Formula & Space group & Case & experiment & Theory & Result \\
\hline
manganese zirconium oxide MnZrO3 & R3c & +1.5% (0001) biaxial strain & - & DFT (r2SCAN) & strain normal to the (0001) plane -1.520 % \\
potassium titanium oxide K2Ti4O9 & C2/m & - & band gap = 3.54 eV (optical absorption edge) & DFT (r2SCAN) & calculated smallest direct gap 3.643 eV \\